Simulation summary

At the SevenNet-0 (machine-learned potential) level, CaZnO2 (space group I41/amd) shows a shear modulus (Hill average) of 48.13 GPa, a Young's modulus (Hill average) of 127.2 GPa, an elastic constant C11 of 165.7 GPa, an elastic constant C12 of 62.51 GPa, an elastic constant C13 of 98.58 GPa and an elastic constant C33 of 271.4 GPa.
At the DFT-PBEsol level, ScGaN2 (space group R-3m, #166) ((0001) plane strained biaxially by +1%) shows a shear modulus (Hill average) of 96.28 GPa, a Young's modulus (Hill average) of 249.7 GPa, an elastic constant C11 of 402.9 GPa, an elastic constant C12 of 123.8 GPa and an elastic constant C13 of 96.00 GPa.
At the PET-MAD-S 1.6+D3(BJ) (machine-learned potential) level, ZrSiC2 (space group R3m, #160) shows a shear modulus (Hill average) of 59.98 GPa, a Young's modulus (Hill average) of 159.9 GPa, an elastic constant C11 of 277.6 GPa, an elastic constant C12 of 76.07 GPa, an elastic constant C13 of 97.34 GPa and an elastic constant C33 of 348.1 GPa.
According to PET-OMAD-S (machine-learned potential), CaRh2P2 (space group I4/mmm, #139) has a shear modulus (Hill average) of 76.16 GPa, a Young's modulus (Hill average) of 193.4 GPa, an elastic constant C11 of 225.4 GPa, an elastic constant C12 of 94.48 GPa, an elastic constant C13 of 96.25 GPa and an elastic constant C33 of 237.5 GPa.
At the DFT-PBEsol level, zinc-blende BP (space group F-43m) shows a shear modulus (Hill average) of 163.3 GPa, a Young's modulus (Hill average) of 370.7 GPa, an elastic constant C11 of 346.3 GPa, an elastic constant C12 of 80.86 GPa and an elastic constant C44 of 187.6 GPa. In the lab, it shows a shear modulus of 136 GPa, a Young's modulus of 324 GPa, a C11 of 354 GPa (single crystal, picosecond interferometry at room temperature), a C12 of 100 GPa (zincblende, 298 K, Brillouin scattering) and a C44 of 160 GPa (293 K).
At the PET-OMAD-S (machine-learned potential) level, ScInSi2O7 (space group C2, #5) shows a shear modulus (Hill average) of 65.10 GPa, a Young's modulus (Hill average) of 172.0 GPa, a highest zone-centre vibration of the computed cell of 1122 cm⁻¹, an energy of mixing from Sc2Si2O7 and In2Si2O7 in the C2/m structure of 3.673 meV/atom, a Poisson's ratio (Hill average) of 0.321 and a longitudinal speed of sound in a polycrystal of 7.663 km/s.
According to DFT-PBEsol, hexagonal diamond Si (space group P63/mmc) (at 8 GPa) has a shear modulus (Hill average) of 60.82 GPa, a Young's modulus (Hill average) of 157.2 GPa, an elastic constant C11 of 220.1 GPa, an elastic constant C12 of 84.48 GPa, an elastic constant C13 of 68.28 GPa and an elastic constant C33 of 253.5 GPa. When Si (Fd-3m) at ambient pressure is measured, the shear modulus is 68.1 GPa (Voigt average of single-crystal constants) and the Young's modulus is 170 GPa (single crystal, bulk value).
According to DFT-PBEsol, zinc-blende ZnTe (at 4 gigapascals) has a shear modulus (Hill average) of 24.20 GPa, a Young's modulus (Hill average) of 64.99 GPa, an elastic constant C11 of 89.08 GPa, an elastic constant C12 of 58.91 GPa and an elastic constant C44 of 33.22 GPa. In the lab, ZnTe (F-43m) at ambient pressure shows a shear modulus of 23.5 GPa and a Young's modulus of 61.1 GPa. In the lab, ZnTe (cubic, F-43m) at ambient pressure shows a C11 of 72.2 GPa, a C12 of 40.7 GPa and a C44 of 31.15 GPa (single crystal, 298 K, constant E).
According to PET-OMAD-S (machine-learned potential), InGaB2N4 (space group I-4) has a shear modulus (Hill average) of 142.5 GPa, a Young's modulus (Hill average) of 357.8 GPa, an elastic constant C11 of 421.5 GPa, an elastic constant C12 of 160.8 GPa, an elastic constant C13 of 189.5 GPa and an elastic constant C33 of 295.7 GPa.
At the DFT-PBEsol level, Ba2NH (space group R-3m, #166) ((0001) plane strained biaxially by +1%) shows a shear modulus (Hill average) of 21.05 GPa, a Young's modulus (Hill average) of 52.62 GPa, an elastic constant C11 of 72.61 GPa, an elastic constant C12 of 23.43 GPa and an elastic constant C13 of 19.28 GPa.
At the DFT-PBEsol level, Cd2STe (space group P-4m2, #115) shows a shear modulus (Hill average) of 14.87 GPa, a Young's modulus (Hill average) of 40.59 GPa, an elastic constant C11 of 76.84 GPa, an elastic constant C12 of 30.59 GPa and an elastic constant C13 of 43.56 GPa.
According to PET-OMAD-S (machine-learned potential), 3R-ScCuO2 has a shear modulus (Hill average) of 31.96 GPa, a Young's modulus (Hill average) of 89.24 GPa, an elastic constant C11 of 202.5 GPa, an elastic constant C12 of 77.65 GPa, an elastic constant C13 of 102.8 GPa and an elastic constant C33 of 378.9 GPa.